Simulation summary

PBEsol predicts that LaY2Fe2Ni7 (space group C2) has an average volume per atom of 14.4 A^3/atom.

When EuTl3 (Pm-3m) is measured, the volume is 26.26 Å³/atom (diffraction). PBEsol gives EuTl3 (space group Pm-3m) an average volume per atom of 26.9 A^3/atom.